Calculated properties

At the rev-vdW-DF2 level, face-centered cubic palladium shows a net moment of 0.1 μB/atom.

At the r2SCAN+rVV10 level, Fe4O5 (Cmcm) (remark: in its own antiferromagnetic order) shows a net moment of 0.0 μB/atom.

At the RPBE level, CsCl-type TmZn shows a bulk modulus of 60 GPa. When it is measured, the bulk modulus is 70.7 GPa (300 K).

According to revPBE+D3, baddeleyite-type hafnium oxide has a volume of 12 Å³/atom. As measured, HfO2 (P21/c) has a volume of 11.53 Å³/atom (diffraction).

According to optB86b-vdW, rhombohedral antimony (R-3m, no. 166) has a lattice constant a of 4.359 Å and a lattice constant c of 11.307 Å. Experimentally, Sb (R-3m) has a = 4.307, c = 11.273 Å (A7, 299 K).

At the hybrid DFT (HSE06) level, matlockite-type bismuth oxyiodide shows an energy of formation of -0.9 eV/atom.

At the r2SCAN0 level, BaCuSeF (P4/nmm) shows a volume of 20 Å³/atom.

According to OFR2, chalcopyrite silver gallium selenide has a bulk modulus of 61 GPa. When AgGaSe2 (I-42d) is measured, the bulk modulus is 65 GPa (chalcopyrite).

According to DFT (PBE), manganese orthosilicate (Pnma, no. 62) has a lattice constant a of 10.642 Å, a lattice constant b of 6.293 Å and a lattice constant c of 4.931 Å. Measurements on it find a = 10.596, b = 6.257, c = 4.902 Å (diffraction, on the paper's own axes).

At the DFT (PBE) level, grossular (Al2Ca3O12Si3) shows an energy of formation of -3.0 eV/atom. In the lab, Al2Ca3O12Si3 (Ia-3d) shows a formation enthalpy of -6632.8 kJ/mol (grossular, 298 K, calorimetry).

At the DFT (r2SCAN) level, α-silver gallium oxide (R-3m, no. 166) shows a volume of 12 Å³/atom. Measurements on AgGaO2 (Pna21) find a volume of 13.59 Å³/atom (293 K, diffraction).

At the MS2 level, rock-salt silver bromide (Fm-3m, no. 225) shows a bulk modulus of 45 GPa. As measured, it has a bulk modulus of 40.5 GPa.

According to revPBE+D3, hexagonal InSc3 (P63/mmc, no. 194) has an energy of formation of -0.3 eV/atom.

At the MS2 level, wolframite-type magnesium tungstate (P2/c, no. 13) shows a lattice constant a of 4.681 Å, a lattice constant b of 5.675 Å, a lattice constant c of 4.916 Å and a cell angle β of 90.60 degrees. Experimentally, it has a = 4.686, b = 5.674, c = 4.927 Å (powder XRD, on the paper's own axes).

According to rVV10, pyrite-type silicon diarsenide (Pa-3, no. 205) has a volume of 20 Å³/atom. Measurements on it find a volume of 18.21 Å³/atom (diffraction).

According to r2SCAN0, alpha-titanium silicon carbide has a net moment of 0.1 μB/atom.

According to LAK, niobium pentafluoride (C2/m, no. 12) has a calculated least direct gap of 5.46 eV.

According to B3LYP, h-holmium manganite has an elastic constant C33 of 330 GPa, an elastic constant C44 of 105 GPa and an elastic constant C66 of 63.8 GPa.

At the HSEsol level, BaF4Fe (Cmc21, no. 36) shows a spin moment of Fe of 3.40 μB. As measured, it has an ordered moment of 4.2 μB (for Fe).

According to BEEF-vdW, ZnMn2O4 (I41/amd) has an energy of formation of -1.7 eV/atom. In experiments on it, the formation enthalpy is -1337 kJ/mol (hetaerolite, 298.15 K).

At the hybrid DFT (HSE06) level, perovskite potassium cobalt fluoride (Pm-3m, no. 221) shows a spin moment of Co of 2.65 μB. Experimentally, it has an ordered moment of 3.3 μB (perovskite, for Co).

According to PBE+U, nickel oxide (Fm-3m, no. 225) has a TO phonon at Γ of 349 cm⁻¹. When NiO (Fm-3m) is measured, the zone-centre TO phonon is 401 cm⁻¹ (298 K, infrared absorption).

At the DFT (PBEsol) level, AsRb3S11Ta2 (Cc, no. 9) shows an energy of formation of -0.9 eV/atom.

At the SCAN level, zinc-blende silicon carbide shows a TO phonon at Γ of 798 cm⁻¹. In experiments on it, the zone-centre TO phonon is 796.2 cm⁻¹ (3C, single crystal, 298 K, zero-pressure value of fit to pressure-dependent data, Raman scattering).

At the revPBE+D3 level, tetragonal CsO2 (I4/mmm) shows a volume of 25 Å³/atom. Experimentally, it has a volume of 24.55 Å³/atom (diffraction).

At the revPBE, Reuss's bound, as under hydrostatic pressure level, CeVO4 (I41/amd) shows a bulk modulus of 78 GPa. When it is measured, the bulk modulus is 125 GPa (zircon, powder, 300 K, high-pressure synchrotron XRD).

At the optB86b-vdW level, CdSiO3 (P21/c) shows an energy of formation of -2.2 eV/atom. In the lab, it shows a formation enthalpy of -1189 kJ/mol (monoclinic, 298 K).

At the BEEF-vdW level, PbBi2S4 (Pnma) (remark: it relaxed far from the starting structure) shows a bulk modulus of 30 GPa. In experiments on it, the bulk modulus is 43.9 GPa (galenobismutite, single crystal, single-crystal X-ray diffraction).

At the r2SCAN+D3 level, perovskite potassium zinc fluoride shows a volume of 13 Å³/atom. When it is measured, the volume is 13.29 Å³/atom (diffraction).

According to B3LYP, sodium bromate (P213, no. 198) has an electronic permittivity of 2.50.

According to hybrid DFT (HSE06), zabuyelite (lithium carbonate) (C2/c, no. 15) has an electronic permittivity of 2.27.

According to DFT (r2SCAN), cubic strontium titanate (Pm-3m, no. 221) has a lattice constant a of 3.910 Å. In experiments on it, a = 3.907 Å (powder X-ray diffraction).